Computed values

With Boltzmann equation in the hybrid HSE06, we obtain for Ti2CaO5 [Pmmn] a fractional contribution of the wave-like channel to κph at room temperature (BTE, HSE06 force constants) of 8.69 %, a ratio of κL along the most conductive direction to that along the least conductive at room temperature (Boltzmann transport, HSE06) of 2.09, a lattice thermal conductivity along the least conductive direction at room temperature (BTE, HSE06) of 3.46 W/m·K, a mean phonon Γ/ω (HSE06, 300 K) of 2.1 % and a HSE06 lattice thermal conductivity κ_lat at room temperature, averaged over x, y and z of 5.02 W/m·K.
With Boltzmann equation in the hybrid HSE06, we obtain for V3Ca5O13 [P63/m] a fractional contribution of the wave-like channel to κph at room temperature (BTE, HSE06 force constants) of 33.00 % and a mean frequency-normalised phonon linewidth at room temperature from HSE06 Boltzmann transport of 3.60 %.
With Boltzmann equation in the hybrid HSE06, we obtain for NiMgO2 [P4/nmm] a fractional contribution of the wave-like channel to κph at room temperature (BTE, HSE06 force constants) of 1.35 % and a mean frequency-normalised phonon linewidth at room temperature from HSE06 Boltzmann transport of 1.16 %.
In experiments on BaTi4O9 (Pmmn), the thermal conductivity is 0.02 W/(cm K) (ceramic, 298 K). Calculations on BaTi4O9 [Pmmn] with Boltzmann equation in the hybrid HSE06 yield a fractional contribution of the wave-like channel to κph at room temperature (BTE, HSE06 force constants) of 31.90 %, a ratio of κL along the most conductive direction to that along the least conductive at room temperature (Boltzmann transport, HSE06) of 2.10, a lattice thermal conductivity along the least conductive direction at room temperature (BTE, HSE06) of 1.57 W/m·K, a mean frequency-normalised phonon linewidth at room temperature from HSE06 Boltzmann transport of 4.42 % and a HSE06 lattice thermal conductivity κ_lat at room temperature, averaged over x, y and z of 2.3 W/m·K.
Calculations on ordered Ga0.75Al0.25P [P-43m] with Boltzmann equation in the hybrid HSE06 yield a fractional contribution of the wave-like channel to κph at room temperature (BTE, HSE06 force constants) of 0.34 %, a ratio of κL along the most conductive direction to that along the least conductive at room temperature (Boltzmann transport, HSE06) of 1.00, a HSE06 lattice thermal conductivity along the least conductive direction at room temperature of 62.0 W/m·K, a mean frequency-normalised phonon linewidth at room temperature from HSE06 Boltzmann transport of 0.56 % and an orientationally averaged κph at room temperature from the BTE with HSE06 force constants of 62.15 W/m·K.
With Boltzmann equation in the hybrid HSE06, we obtain for TiGeO4 [Cmmm] a fractional contribution of the wave-like channel to κph at room temperature (BTE, HSE06 force constants) of 2.57 %, a ratio of κL along the most conductive direction to that along the least conductive at room temperature (Boltzmann transport, HSE06) of 1.90, a lattice thermal conductivity along the least conductive direction at room temperature (BTE, HSE06) of 14.15 W/m·K, a mean phonon Γ/ω (HSE06, 300 K) of 2.4 % and a HSE06 lattice thermal conductivity κ_lat at room temperature, averaged over x, y and z of 19.05 W/m·K.
In experiments on Si0.75Ge0.25 (alloy, amorphous), the thermal conductivity is 0.76 W/(m K) (298 K, sputtered film, out-of-plane). Calculations on GeSi3 [R-3m] with Boltzmann equation in the hybrid HSE06 yield a fractional contribution of the wave-like channel to κph at room temperature (BTE, HSE06 force constants) of 0.00 %, a ratio of κL along the most conductive direction to that along the least conductive at room temperature (Boltzmann transport, HSE06) of 1.61, a lattice thermal conductivity along the least conductive direction at room temperature (BTE, HSE06) of 46.95 W/m·K, a mean frequency-normalised phonon linewidth at room temperature from HSE06 Boltzmann transport of 0.30 % and a HSE06 lattice thermal conductivity κ_lat at room temperature, averaged over x, y and z of 66.1 W/m·K.
With Boltzmann equation in the hybrid HSE06, we obtain for Mg2FeNb2O8 [C2/c] a fractional contribution of the wave-like channel to κph at room temperature (BTE, HSE06 force constants) of 15.51 % and a mean frequency-normalised phonon linewidth at room temperature from HSE06 Boltzmann transport of 2.02 %.
Experimentally, HfO2 (monoclinic, P21/c) has a thermal conductivity of 1.14 W/(m K). Calculations on cotunnite hafnium oxide [Pnma] with Boltzmann equation in the hybrid HSE06 yield a fractional contribution of the wave-like channel to κph at room temperature (BTE, HSE06 force constants) of 6.77 %, a ratio of κL along the most conductive direction to that along the least conductive at room temperature (Boltzmann transport, HSE06) of 1.43, a HSE06 lattice thermal conductivity along the least conductive direction at room temperature of 5.70 W/m·K, a mean frequency-normalised phonon linewidth at room temperature from HSE06 Boltzmann transport of 2.32 % and an orientationally averaged κph at room temperature from the BTE with HSE06 force constants of 7.09 W/m·K.
Calculations on ScRbS2 [R-3m] with Boltzmann equation in the hybrid HSE06 yield a fractional contribution of the wave-like channel to κph at room temperature (BTE, HSE06 force constants) of 2.39 %, a ratio of κL along the most conductive direction to that along the least conductive at room temperature (Boltzmann transport, HSE06) of 1.54, a HSE06 lattice thermal conductivity along the least conductive direction at room temperature of 3.40 W/m·K, a mean frequency-normalised phonon linewidth at room temperature from HSE06 Boltzmann transport of 1.95 % and an orientationally averaged κph at room temperature from the BTE with HSE06 force constants of 4.58 W/m·K.
Calculations on BeMg3S4 [R3m] with Boltzmann equation in the hybrid HSE06 yield a fractional contribution of the wave-like channel to κph at room temperature (BTE, HSE06 force constants) of 20.73 %, a ratio of κL along the most conductive direction to that along the least conductive at room temperature (Boltzmann transport, HSE06) of 1.05, a HSE06 lattice thermal conductivity along the least conductive direction at room temperature of 2.40 W/m·K, a mean frequency-normalised phonon linewidth at room temperature from HSE06 Boltzmann transport of 7.02 % and an orientationally averaged κph at room temperature from the BTE with HSE06 force constants of 2.42 W/m·K.
Experimentally, NiScSb (F-43m) has a thermal conductivity of 8.1 W/(m K) (295 K, measured total). With Boltzmann equation in the hybrid HSE06, we obtain for half-Heusler NiScSb a fractional contribution of the wave-like channel to κph at room temperature (BTE, HSE06 force constants) of 0.34 %, a ratio of κL along the most conductive direction to that along the least conductive at room temperature (Boltzmann transport, HSE06) of 1.00, a lattice thermal conductivity along the least conductive direction at room temperature (BTE, HSE06) of 14.43 W/m·K, a mean frequency-normalised phonon linewidth at room temperature from HSE06 Boltzmann transport of 0.46 % and a HSE06 lattice thermal conductivity κ_lat at room temperature, averaged over x, y and z of 14.43 W/m·K.
With Boltzmann equation in the hybrid HSE06, we obtain for Hg2GeSiP4 [I-4] a fractional contribution of the wave-like channel to κph at room temperature (BTE, HSE06 force constants) of 1.48 %, a ratio of κL along the most conductive direction to that along the least conductive at room temperature (Boltzmann transport, HSE06) of 1.24, a lattice thermal conductivity along the least conductive direction at room temperature (BTE, HSE06) of 3.14 W/m·K, a mean frequency-normalised phonon linewidth at room temperature from HSE06 Boltzmann transport of 1.04 % and a HSE06 lattice thermal conductivity κ_lat at room temperature, averaged over x, y and z of 3.6 W/m·K.
With Boltzmann equation in the hybrid HSE06, we obtain for Sn3Mg2O8 [P63mc] a fractional contribution of the wave-like channel to κph at room temperature (BTE, HSE06 force constants) of 3.51 %, a ratio of κL along the most conductive direction to that along the least conductive at room temperature (Boltzmann transport, HSE06) of 2.05, a lattice thermal conductivity along the least conductive direction at room temperature (BTE, HSE06) of 6.67 W/m·K, a mean frequency-normalised phonon linewidth at room temperature from HSE06 Boltzmann transport of 1.34 % and a HSE06 lattice thermal conductivity κ_lat at room temperature, averaged over x, y and z of 11.4 W/m·K.
Calculations on CuGdO2 [I41/amd] with Boltzmann equation in the hybrid HSE06 yield a fractional contribution of the wave-like channel to κph at room temperature (BTE, HSE06 force constants) of 4.42 % and a mean frequency-normalised phonon linewidth at room temperature from HSE06 Boltzmann transport of 2.36 %.
With Boltzmann equation in the hybrid HSE06, we obtain for Ga2AgSi2AsP4 [P21] a fractional contribution of the wave-like channel to κph at room temperature (BTE, HSE06 force constants) of 0.84 %, a ratio of κL along the most conductive direction to that along the least conductive at room temperature (Boltzmann transport, HSE06) of 1.17, a lattice thermal conductivity along the least conductive direction at room temperature (BTE, HSE06) of 11.51 W/m·K, a mean frequency-normalised phonon linewidth at room temperature from HSE06 Boltzmann transport of 0.75 %, an orientationally averaged κph at room temperature from the BTE with HSE06 force constants of 12.27 W/m·K and an orientation-averaged phonon thermal conductivity at room temperature for a crystallite size of 50 nm, calculated with the HSE06 hybrid functional of 2.3 W/m·K.
Calculations on triclinic nickel metavanadate with Boltzmann equation in the hybrid HSE06 yield a fractional contribution of the wave-like channel to κph at room temperature (BTE, HSE06 force constants) of 12.77 % and a mean frequency-normalised phonon linewidth at room temperature from HSE06 Boltzmann transport of 2.04 %.
With Boltzmann equation in the hybrid HSE06, we obtain for MoGeAs [C2/m] a fractional contribution of the wave-like channel to κph at room temperature (BTE, HSE06 force constants) of 1.51 % and a mean frequency-normalised phonon linewidth at room temperature from HSE06 Boltzmann transport of 0.52 %.
Calculations on Cd3BeS4 [I-42m] with Boltzmann equation in the hybrid HSE06 yield a fractional contribution of the wave-like channel to κph at room temperature (BTE, HSE06 force constants) of 1.21 %, a ratio of κL along the most conductive direction to that along the least conductive at room temperature (Boltzmann transport, HSE06) of 1.09, a lattice thermal conductivity along the least conductive direction at room temperature (BTE, HSE06) of 7.02 W/m·K, a mean frequency-normalised phonon linewidth at room temperature from HSE06 Boltzmann transport of 1.23 % and a HSE06 lattice thermal conductivity κ_lat at room temperature, averaged over x, y and z of 7.4 W/m·K.
With Boltzmann equation in the hybrid HSE06, we obtain for Ga2GeO5 [Pnnm] a fractional contribution of the wave-like channel to κph at room temperature (BTE, HSE06 force constants) of 13.94 %, a κL,max/κL,min (HSE06, 300 K) of 1.7, a HSE06 lattice thermal conductivity along the least conductive direction at room temperature of 3.07 W/m·K, a mean phonon Γ/ω (HSE06, 300 K) of 3.2 % and an orientationally averaged κph at room temperature from the BTE with HSE06 force constants of 4.18 W/m·K.
Calculations on LiPtAsO5 [C2/c] with Boltzmann equation in the hybrid HSE06 yield a fractional contribution of the wave-like channel to κph at room temperature (BTE, HSE06 force constants) of 2.06 %, a mean phonon Γ/ω (HSE06, 300 K) of 1.1 % and an orientationally averaged κph at room temperature from the BTE with HSE06 force constants of 23.35 W/m·K.
With Boltzmann equation in the hybrid HSE06, we obtain for SnCuIr3Ta3NaGeSb2 [R3m] a fractional contribution of the wave-like channel to κph at room temperature (BTE, HSE06 force constants) of 10.44 % and a mean phonon Γ/ω (HSE06, 300 K) of 2.6 %.
With Boltzmann equation in the hybrid HSE06, we obtain for AlZnON [Pca21] a fractional contribution of the wave-like channel to κph at room temperature (BTE, HSE06 force constants) of 0.79 %, a ratio of κL along the most conductive direction to that along the least conductive at room temperature (Boltzmann transport, HSE06) of 1.31, a lattice thermal conductivity along the least conductive direction at room temperature (BTE, HSE06) of 24.59 W/m·K, a mean frequency-normalised phonon linewidth at room temperature from HSE06 Boltzmann transport of 0.82 %, an orientationally averaged κph at room temperature from the BTE with HSE06 force constants of 28.57 W/m·K and an orientation-averaged phonon thermal conductivity at room temperature for a crystallite size of 20 nm, calculated with the HSE06 hybrid functional of 5.2 W/m·K.
Calculations on CoNiAgO4 [P2/c] with Boltzmann equation in the hybrid HSE06 yield a fractional contribution of the wave-like channel to κph at room temperature (BTE, HSE06 force constants) of 1.00 %, a κL,max/κL,min (HSE06, 300 K) of 3.5, a HSE06 lattice thermal conductivity along the least conductive direction at room temperature of 18.3 W/m·K, a mean phonon Γ/ω (HSE06, 300 K) of 1.2 % and an orientationally averaged κph at room temperature from the BTE with HSE06 force constants of 45.74 W/m·K.